DFT-PBEsol gives In2S2Te (space group I41md) (remark: without LO-TO splitting) a highest optical phonon frequency at Γ of 335 cm^-1.
DFT-r2SCAN predicts that B3 OZn (uniaxially strained by -1.2% along [001]) (remark: without LO-TO splitting) has a highest optical phonon frequency at Γ of 395 cm^-1. Experiment gives OZn (P63mc) a highest zone-centre phonon of 552 cm⁻¹ (the silent B1 mode, at 10 K, by inelastic neutron scattering, on a single crystal).
SevenNet-l3i5 (machine-learned potential) gives silver nickel aluminum oxide (AgNi2AlO4) (space group I-42m) (biaxially strained by +2.4% in the (110) plane) (remark: doubtful: the cells may differ in a second way, such as a distortion that only some of them made, so their differences needn't come from the stated change; without LO-TO splitting) a highest optical phonon frequency at Γ of 657 cm^-1.
DFT-PBEsol predicts that CdHgSTe (space group Cm) (+1.2% shear deformation between [010] and [001]) (remark: without LO-TO splitting) has a highest optical phonon frequency at Γ of 274 cm^-1.
DFT-r2SCAN predicts that sodium indium gallium oxide (Na3In2GaO6) (space group P-31m) (uniaxially strained by -2% along [0001]) (remark: without LO-TO splitting) has a highest optical phonon frequency at Γ of 537 cm^-1.
PET-OMAD-S (machine-learned potential) predicts that the V-Rh-Ir compound VRh2Ir (space group P4/mmm) (remark: without LO-TO splitting) has a highest optical phonon frequency at Γ of 233 cm^-1.
MEAM (force field) predicts that the Fe-Al compound Fe4Al3 (space group I4/mmm) (uniaxially strained by +4.5% along [001]) (remark: without LO-TO splitting) has a highest optical phonon frequency at Γ of 348 cm^-1.
DFT-r2SCAN predicts that Al2Se5 (space group I4/m) (remark: without LO-TO splitting) has a highest optical phonon frequency at Γ of 416 cm^-1.
MACE-MPA-0 (machine-learned potential) predicts that In4SnO8 (space group C2/m) (remark: without LO-TO splitting) has a highest optical phonon frequency at Γ of 643 cm^-1.
SevenNet-l3i5 (machine-learned potential) predicts that Hg2Zn3S5 (space group R3m) (+2% uniaxial strain along [11-20], other dimensions held) (remark: without LO-TO splitting) has a highest optical phonon frequency at Γ of 306 cm^-1.
MACE-MPA-0 (machine-learned potential) gives strontium scandium antimonide (SrScSb) (space group I4/mmm) (remark: without LO-TO splitting) a highest optical phonon frequency at Γ of 158 cm^-1.
DFT-r2SCAN predicts that MgHg4STe4 (space group I-4m2) (+0.75% biaxial strain in the (001) plane) (remark: without LO-TO splitting) has a highest optical phonon frequency at Γ of 266 cm^-1.
DFT-r2SCAN predicts that Ga5InN5Sb (space group P3m1) (remark: without LO-TO splitting) has a highest optical phonon frequency at Γ of 736 cm^-1.
DFT-r2SCAN predicts that AgCdSbO4 (space group I-4) (on the lattice of AgZnSbO4) (remark: without LO-TO splitting) has a highest optical phonon frequency at Γ of 748 cm^-1.
r²SCAN+rVV10 gives W3MoSe8 (space group P-6m2) (remark: without LO-TO splitting) a highest optical phonon frequency at Γ of 355 cm^-1.
DFT-PBEsol predicts that BCNb2 (space group Amm2) (in the V2BC lattice) (remark: without LO-TO splitting) has a highest optical phonon frequency at Γ of 821 cm^-1.
DFT-r2SCAN predicts that FrInO2 (space group I-42d) (+1% uniaxial strain along [100]) (remark: without LO-TO splitting) has a highest optical phonon frequency at Γ of 685 cm^-1.
PBEsol+D3(BJ) gives Cd2Al2Se5 (space group P-3m1) (remark: without LO-TO splitting) a highest optical phonon frequency at Γ of 464 cm^-1.
DFT-PBEsol predicts that potassium silver selenide (KAgSe) (space group P4/nmm) (+1.8% shear deformation between [001] and [110]) (remark: without LO-TO splitting) has a highest optical phonon frequency at Γ of 149 cm^-1.
PET-OMat-S (machine-learned potential) gives HgCu4 (space group I4/m) (+1% uniaxial strain along [110]) (remark: without LO-TO splitting) a highest optical phonon frequency at Γ of 185 cm^-1.
PET-OMat-S (machine-learned potential) gives the Cr-Mn-Ga compound CrMn2Ga (space group Fm-3m) (remark: without LO-TO splitting) a highest optical phonon frequency at Γ of 270 cm^-1.
DFT-PBEsol predicts that AsBa4FSe2 (space group P2/m) (remark: without LO-TO splitting) has a highest optical phonon frequency at Γ of 156 cm^-1.
SG4 predicts that NiAs-type PtSn (space group P63/mmc) (-1.5% biaxial strain in the (0001) plane) (remark: without LO-TO splitting) has a highest optical phonon frequency at Γ of 190 cm^-1.
PET-OMat-S (machine-learned potential) predicts that BaNiO2 (space group Cmcm) (+1.2% shear strain between [001] and [010]) (remark: without LO-TO splitting) has a highest optical phonon frequency at Γ of 540 cm^-1.